With r²SCAN+rVV10, we obtain for CuAu-type GaInP₂ an elongation of the Wulff polyhedron of 1.01, a degree of flatness of the equilibrium particle shape of 1, a fractional area of the dominant set of symmetry-equivalent faces on the Wulff polyhedron of 63 %, an average surface energy γ_avg of the Wulff particle of 0.925 J/m^2, an E_form (5 nm NP) of -0.236 eV per atom and a sphericity of the equilibrium crystal shape of 0.93. Calculations on chalcopyrite copper gallium diselenide (I-42d) with r2SCAN meta-GGA yield an atomic volume of 21.9 A^3/atom. As measured, it has a volume of 21.76 Å³/atom (293 K, diffraction). Calculations on ZnLa₂O₄ (Cmce) with HSE06 hybrid DFT yield a calculated direct band gap of 3.28 eV. Calculations on yavapaiite-type BaHfP₂O₈ with r2SCAN meta-GGA yield a magnetic moment of 0.00 Bohr magnetons per atom. Calculations on Ir₅Sc₂B₃ (P4/mbm) (spin-restricted) with r2SCAN meta-GGA yield an atomic volume of 12.4 A^3/atom. With r2SCAN meta-GGA, we obtain for ZnIrHf (Pnma) a mass per unit volume of 14.42 g/cc, a formation energy ΔEcp relative to the most competing phases of 99 meV per atom, an E_coh of 5.73 eV per atom and a Fermi-level density of states of 0.33 per eV per atom. With r2SCAN meta-GGA, we obtain for Sc32AlN32 (P-43m) (no spin) a calculated Eg of 0.00 eV. Calculations on Ba2Sr(BO3)2 (C2/m) with r2SCAN meta-GGA yield a bulk modulus B0 of 81 GPa. With r2SCAN meta-GGA, we obtain for a (211)-oriented surface of Ir₃Th (Pm-3m) a γ_surf of 1.76 J/m^2. With r2SCAN meta-GGA, we obtain for Rh₅LaP₂ (Immm) a mass per unit volume of 9.45 g/cc, a formation energy ΔEcp relative to the most competing phases of 1 meV per atom, an E_coh of 5.66 eV per atom and a Fermi-level density of states of 0.56 per eV per atom. With r2SCAN meta-GGA, we obtain for Y4HfN5 (I4) an atomic volume of 13.9 A^3/atom. Calculations on triclinic Bi₂Rh with r²SCAN+rVV10 yield an ionisation energy of a free-standing layer of 3.77 eV, a work function difference ΔΦ between the two faces of a free-standing layer of 0.00 eV, a calculated ΔEg (free-standing 1L − bulk) of 0.00 eV, an isolated-layer net areal moment density m/A of 0 μB per nm² and an E_exf of 34.9 meV/Å². Calculations on BiZr₃Te (P2₁/m) with r²SCAN+rVV10 yield a mass per unit volume of 8.25 g/cc, a formation energy ΔEcp relative to the most competing phases of 20 meV per atom, an E_coh of 5.28 eV per atom and a Fermi-level density of states of 0.57 per eV per atom. Calculations on Ca₄B₆O₁₃ (I-43m) with HSE06 hybrid DFT yield a calculated Eg of 6.73 eV. With HSE06 hybrid DFT, we obtain for Ag₈TaB₇C₃₂N₃₂ (R3) a calculated Eg of 2.40 eV. Calculations on Zn₅Se₄S (I-4) with r²SCAN+rVV10 yield a formation energy from the elements of -0.85 eV per atom. With r2SCAN meta-GGA, we obtain for a (211)-oriented surface of brownmillerite AlMnCa₂O₅ a γ_surf of 1.44 J/m^2. Calculations on enargite-type copper thiophosphate with HSE06 hybrid DFT yield a calculated direct band gap of 2.35 eV. With G₀W₀@r²SCAN (with r²SCAN's spin-orbit coupling added), we obtain for rhombohedral arsenic tritelluride a calculated G0W0+SOC direct band gap of 0.36 eV and a calculated direct QP gap minus fundamental QP gap (G_0W_0, SOC included) of 0.03 eV. With G₀W₀@r²SCAN, we obtain for weberite-type La3TaO7 (Cmcm) a calculated electronic energy gap Eg in the G0W0 approximation of 5.66 eV. Experimentally, La3TaO7 (Cmcm) has a band gap of 4.6 eV (orthorhombic weberite). With HSE06 hybrid DFT, we obtain for Li₁₃P₄N₁₀Br₃ (Fm-3m) a calculated direct band gap of 4.89 eV, a calculated SOC-corrected band gap of 4.78 eV, a mass per unit volume of 2.89 g/cc and a formation energy ΔEcp relative to the most competing phases of -4 meV per atom. Calculations on SnLa₂As (Cmcm) with r2SCAN meta-GGA yield a surface energy for the energetically favored orientation and termination of 0.64 J/m^2 and a work function Φ for the most stable facet and termination of 3.27 eV. Calculations on a (010)-oriented surface of AlZn₂Ag₂ (C2/c) with r2SCAN meta-GGA yield a workfunction of 4.24 eV. With r2SCAN meta-GGA, we obtain for interstitial O in Fe7Co (Im-3m) a ΔV on adding one O atom of 9.0 Å^3 and a difference in total cell magnetic moment (with minus without one interstitial O atom) of 1.49 Bohr magnetons.